DFT results

Formula & Space group & System & Functional & Calculated band gap [eV] & experiment \\
\hline
ordered GaP$_{0.5}$As$_{0.5}$ & Cm & +3% (010) biaxial strain & evGW0@r2SCAN & 1.61 & unstrained GaP0.5As0.5 (alloy, F-43m): band gap 2.0 eV (300 K) \\
Ta$_{2}$W$_{5}$ & C2/m & +3% (001) biaxial strain & optB88-vdW & 0.00 & - \\
CsVCl$_{6}$ & F$\bar{4}$3m & - & GW (G₀W₀@r2SCAN) & 3.50 & - \\
ScInAlN$_{3}$ & P3m1 & under uniaxial strain of -1.2% in the [0001] direction & HSE & 2.03 & - \\
TaV$_{7}$ & I4/mmm & under +1.5% shear between [001] and [100] & r²SCAN & 0.00 & - \\
Na$_{2}$LaSbSe$_{4}$ & P2/m & - & r2SCAN0 & 2.37 & - \\
Ga$_{2}$Al$_{3}$NP$_{4}$ & R3m & - & GW (G₀W₀@HSE06) & 1.43 & - \\
Ba$_{3}$Fe$_{2}$SnO$_{9}$ & P$\bar{3}$m1 & - & HLE17 & 0.00 & - \\